Calculated properties

Pd6Pt (space group C2/m) by DFT (PBEsol) → bulk elastic modulus 217 GPa
WZ InP by PET-OMat-S+D3(BJ) (machine-learned potential) → bulk elastic modulus 64 GPa; vs expt.: InP (F-43m): bulk modulus = 71.1 GPa
In2GaBP4 (space group I-42m, no. 121) by DFT (PBEsol) → bulk elastic modulus 87 GPa
TlInBiH (space group P3m1, no. 156) by DFT (LDA) → bulk elastic modulus 35 GPa
HgFeRh4Al2 (space group P4/mmm, no. 123) by hybrid DFT (HSE06) → bulk elastic modulus 202 GPa
Rh3Li2 (space group R-3m, no. 166) by MACE-MPA-0 (machine-learned potential) → bulk elastic modulus 93 GPa
ScSiTe3 (space group P-31m, no. 162) by PET-OMAD-S+D3(BJ) (machine-learned potential) → bulk elastic modulus 38 GPa
CaLaAlSn (space group Amm2, no. 38) by DFT (PBEsol) → bulk elastic modulus 50 GPa
Co7Cu (space group Fm-3m) by DFT (PBEsol) → bulk elastic modulus 234 GPa
hexagonal PtSn by DFT (r2SCAN) → bulk elastic modulus 145 GPa
RhCu7 (space group P-6m2, no. 187) by PET-OMat-S (machine-learned potential) → bulk elastic modulus 130 GPa
AlPS2Se2 (space group P1) by MACE-MPA-0 (machine-learned potential) → bulk elastic modulus 20 GPa